DFT results

PBE+U predicts that EuAs2P8 (space group Cmc21) has a net moment of 0.64 μB per atom.
DFT (PBEsol) predicts that ErNbO4 (space group I-4m2) (+2% biaxial strain in the (001) plane, other dimensions held) has a net moment of 0.50 μB per atom.
r2SCAN meta-GGA predicts that rock-salt CoH has a net moment of 0.72 μB per atom.
DFT (PBE) gives EuReSbBi (space group I4/mmm) a net moment of 1.66 μB per atom.
DFT (PBEsol) predicts that L10 NiFe (space group P4/mmm) (-2.4% biaxial strain in the (001) plane) has a net moment of 1.52 μB per atom. Experimentally, unstrained Fe0.5Ni0.5 (alloy, Fm-3m) has a saturation moment per atom of 1.65 μB (magnetisation).
DFT (PBE) predicts that Ni has a net moment of 0.61 μB per atom. Experiment gives Ni (Fm-3m) a saturation moment per atom of 0.616 μB (extrapolated to 0 K).
MS2 predicts that MnGa2SnO6 (space group P-6m2) has a net moment of 0.40 μB per atom.
r2SCAN+rVV10 predicts that β-MnO2 (space group P42/mnm) has a net moment of 0.00 μB per atom.